Simulation summary

As measured, ISSb (Pnma) has a = 8.49, b = 4.16, c = 10.1 Å (diffraction, on the paper's own axes). As measured, unstrained ISSb (Pnma) has a density of 5.33 g/cm³ (308 K, X-ray). Within PBE+D3(BJ), orthorhombic ISSb [Pnma] (-1% biaxial strain in the (001) plane) is found to have a lattice constant a of 8.349 Å, a lattice constant b of 4.016 Å, a lattice constant c of 10.19 Å, a density of 5.455 g/cm³, a mean distance to the nearest neighbour of 2.714 Å and a shortest distance from Sb to its first shell of neighbours of 2.512 Å.

Measurements on unstrained HfO2 (tetragonal, P42/nmc) find a density of 10 g/cm³ (high-temperature form). Within PBEsol, anatase HfO2 (-1% biaxial strain in the (001) plane) is found to have a lattice constant a of 3.933 Å, a lattice constant c of 10.60 Å, a density of 8.526 g/cm³, a mean distance to the nearest neighbour of 2.035 Å, a shortest distance from Hf to its first shell of neighbours of 2.035 Å and a longest distance from Hf to its first shell of neighbours of 2.126 Å.

SnWO5 [Pmn21] (at 3 GPa) was studied in r²SCAN, where its lattice constant a equals 3.786 Å, its lattice constant b equals 3.853 Å, its lattice constant c equals 13.28 Å, its density equals 6.561 g/cm³, its mean distance to the nearest neighbour equals 1.876 Å and its shortest distance from Sn to its first shell of neighbours equals 1.925 Å.

Within PBEsol, a 2D slab of ordered ZrSnS0.5Se3.5 (+2.4% uniaxial strain in its plane, at right angles to a shortest lattice vector) is found to have a lattice constant a of 7.345 Å, a lattice constant b of 13.62 Å, a mean distance to the nearest neighbour of 2.639 Å, a height between the outermost atoms of 3.215 Å, a shortest distance from S to its first shell of neighbours of 2.538 Å and a longest distance from S to its first shell of neighbours of 2.592 Å.

Within PBEsol, tetragonal BiCoO3 [P4mm] (at 5 GPa) is found to have a lattice constant a of 3.682 Å, a lattice constant c of 3.978 Å, a density of 9.728 g/cm³ and a mean distance to the nearest neighbour of 1.952 Å.

Within PBE, orthorhombic BCFe2Ru [Pnnm] is found to have a lattice constant a of 7.227 Å, a lattice constant b of 9.125 Å and a lattice constant c of 2.804 Å.

Within PBEsol, monoclinic Al2AsB3N4 [Cm] is found to have a lattice constant a of 9.182 Å, a lattice constant b of 2.898 Å, a lattice constant c of 7.397 Å, a density of 4.015 g/cm³, a mean distance to the nearest neighbour of 1.668 Å and a β of the conventional cell of 114.0 °.

hexagonal CuGeIn2O6 [P-6m2] (+1.5% biaxial strain in the (11-20) plane) was studied in LDA, where its lattice constant a equals 3.417 Å, its lattice constant c equals 11.56 Å, its density equals 6.676 g/cm³, its mean distance to the nearest neighbour equals 1.937 Å, its shortest distance from In to its first shell of neighbours equals 2.093 Å and its longest distance from In to its first shell of neighbours equals 2.380 Å.